Simulation summary

With r2SCAN meta-GGA, we obtain for the (111) surface of PtCu3 [Pm-3m] (4.3 Å film) a workfunction of 5.11 eV.

Calculations on the (111) Ru surface [Fm-3m, no. 225] (19.8 Å slab) with DFT (PBEsol) yield a workfunction of 5.25 eV. Measurements on Ru (hcp, P63/mmc) find a work function of 4.71 eV (298 K).

With DFT-LDA, we obtain for an atomically thin sheet of ordered MnSe0.5Te0.5 [P4mm, no. 99] (1L) (remark: doubtful) a workfunction of 4.14 eV.

Calculations on the (110) AlCoGaRu surface [P4mm, no. 99] (6.3 Å slab) with DFT (PBE) yield a workfunction of 4.77 eV.

Calculations on a slab model of the (110) surface of AgAu5 (around 8 Å thick, {210} surface in the parent cubic setting, substitutional Ni on the outermost Au sites) with DFT-LDA yield a workfunction of 4.85 eV.

With vdW-DF-cx, we obtain for the (100) Cu2Mg2SbSn surface [Pmn21, no. 31] (4.3 Å slab) (remark: doubtful: the k-mesh, or the interpolation on it, may be too coarse) a workfunction of 3.91 eV.

With DFT-LDA, we obtain for a sheet of TiSnSe4 [C2/m] (2 layers) a workfunction of 6.03 eV.

With PBE+D3(BJ), we obtain for the (010) surface of Cu2SnS3 [Cc] (5.7 Å film) (remark: doubtful) a workfunction of 4.92 eV.

Calculations on the (100) surface of SrCu2Sb2 [P4/nmm] (6.8 Å film) with r2SCAN meta-GGA yield a workfunction of 4.16 eV.

Calculations on the (100) surface of VTiGe2 [Immm] (5.3 Å film) with DFT (PBE) yield a workfunction of 4.17 eV.

With DFT (PBEsol), we obtain for a slab model of the (110) surface of Hg2K (thickness ≈ 11 Å, Cd substituted for the outermost Hg) a workfunction of 2.91 eV.

With vdW-DF2, we obtain for the (10-10) surface of LuS [P63/mmc] (18.8 Å film) a workfunction of 3.41 eV.

With DFT (PBE), we obtain for the (110) CsCl-type FeTi surface (12.4 Å slab) (remark: doubtful) a workfunction of 4.41 eV.

Calculations on the (11-20) C2MoTa surface [P-6m2, no. 187] (5.9 Å slab) with DFT (PBEsol) yield a workfunction of 4.21 eV.

With r2SCAN meta-GGA, we obtain for the (001) MoSi6W2 surface [C222, no. 21] (6.6 Å slab) a workfunction of 4.16 eV.

With PBE+D3(BJ), we obtain for the (100) surface of CaAg [Cmcm] (6.2 Å film) a workfunction of 3.22 eV.

Calculations on the (100) LaRhSi3 surface [I4mm, no. 107] (6.4 Å slab) with rev-vdW-DF2 yield a workfunction of 4.13 eV.

With r²SCAN+rVV10, we obtain for the (0001) surface of C40 TaSi2 [P6422] (8.7 Å film) a workfunction of 4.23 eV. Measurements on TaSi2 (P6222) find a work function of 4.71 eV (298 K).

Calculations on an atomically thin sheet of SeTeZr [P3m1, no. 156] (1L) with PBE+D3(BJ) (remark: doubtful) yield a workfunction of 4.87 eV.

Calculations on the (110) CoNiSi2 surface [Pmm2, no. 25] (8.7 Å slab) with DFT (PBE) yield a workfunction of 4.89 eV.

Calculations on a neutral Br vacancy (site 3 of 3) in a sheet of Bi2In2As3Br3 (20-atom cell) with r2SCAN meta-GGA (remark: doubtful) yield a workfunction of 4.61 eV.

With DFT (PBEsol), we obtain for the (110) ordered Hf0.5Ti0.5N surface [P4/mmm, no. 123] (8.7 Å slab) a workfunction of 2.17 eV.

With r2SCAN meta-GGA, we obtain for the (0001) ReRu3 surface [P63/mmc, no. 194] (4.3 Å slab) a workfunction of 4.95 eV.

Calculations on the (010) ordered PdSi0.5Ge0.5 surface [Pmc21, no. 26] (18.5 Å slab) with DFT (PBEsol) yield a workfunction of 4.39 eV.

With DFT (PBE), we obtain for a slab model of the (010) surface of PtSi2Ti (ca. 13 Å thick, in the ordered crystal's own setting, outermost Pt sites occupied by Pd) a workfunction of 4.47 eV.

Calculations on the (110) AsCuN2 surface [I-42d, no. 122] (8.0 Å slab) with SCAN yield a workfunction of 5.27 eV.

With DFT (PBE), we obtain for the (001) CoMn2O3 surface [Immm, no. 71] (8.9 Å slab) a workfunction of 3.37 eV.

With r2SCAN meta-GGA, we obtain for the (100) surface of alpha-ZrSi [Pnma] (3.5 Å film) a workfunction of 2.91 eV.

Calculations on the point defect Cl_{S} in a sheet of HfS2Se2Ti (on 1 of 12 sublattice sites) with DFT (PBEsol) yield a workfunction of 5.30 eV.

With DFT (PBE), we obtain for an atomically thin sheet of Se2Ta [P63/mmc, no. 194] (1L) a workfunction of 5.43 eV. When Se2Ta (P63/mmc) is measured, the work function is 5.5 eV (film, 4 layers, in-situ ultraviolet photoemission).

With DFT (PBE), we obtain for the (001) CoFeSi4 surface [C2/m, no. 12] (12.9 Å slab) (remark: doubtful) a workfunction of 4.50 eV.

With DFT-LDA, we obtain for an atomically thin sheet of ReS4W a workfunction of 4.57 eV.